r²SCAN predicts that Z-phase NbCrN has a V/N of 11.1 Å³ per atom. In experiments on it, the volume is 11.36 Å³/atom (diffraction).

PET-OMat-S (machine-learned potential) predicts that trigonal BaSrMg2P2H2 in P3m1, trigonal (2 + 2 superlattice) has a V/N of 20.4 Å³ per atom.

HSE06 predicts that MgZnC in P4/mmm (2 + 2 superlattice) has a V/N of 12.3 Å³ per atom.

SevenNet-0 (machine-learned potential) predicts that monoclinic In2Ga2AsPSb2 in P2, monoclinic (1 + 1 superlattice) has a V/N of 28.9 Å³ per atom.

PET-OMat-S (machine-learned potential) predicts that Ti3NbCu2 in P4/mmm has a V/N of 15.6 Å³ per atom.

PET-MAD-S 1.6 (machine-learned potential) predicts that D0a TiCu3 has a V/N of 12.6 Å³ per atom.

r²SCAN predicts that monoclinic Ca4AgAuN2 in C2/m, monoclinic (2 + 2 superlattice) has a V/N of 20.0 Å³ per atom.

PET-OMat-S (machine-learned potential) gives FeCoRuGe in R-3m (2 + 2 superlattice) a V/N of 12.7 Å³ per atom.

PET-OMat-S+D3(BJ) (machine-learned potential) gives rhombohedral Y4C2SeS in R3m, rhombohedral (2 + 2 superlattice) a V/N of 19.2 Å³ per atom.

PBEsol gives triclinic Zn2SiGeP2Sb2 in P1, triclinic (3 + 3 superlattice) a V/N of 23.0 Å³ per atom.

MACE-MPA-0 (machine-learned potential) gives cubic Rb2InCuCl6 in Fm-3m, cubic a V/N of 27.0 Å³ per atom.

PBEsol gives tetragonal FeIr2Co in P4/mmm, tetragonal a V/N of 12.3 Å³ per atom.

HSE06 predicts that monoclinic Rh2BiSbS2 in P21, monoclinic (2 + 2 superlattice) has a V/N of 18.7 Å³ per atom.

HSE12s predicts that monoclinic Sr2Cu2AlGaN2 in P21/m, monoclinic (2 + 2 superlattice) has a V/N of 17.4 Å³ per atom.

r2SCAN+D4 gives orthorhombic AlGaSe3 in Pmm2, orthorhombic (1 + 1 superlattice) a V/N of 24.8 Å³ per atom.

PBEsol predicts that hcp silver in P63/mmc, hexagonal has a V/N of 16.7 Å³ per atom. In the lab, it shows a volume of 17.81 Å³/atom (diffraction).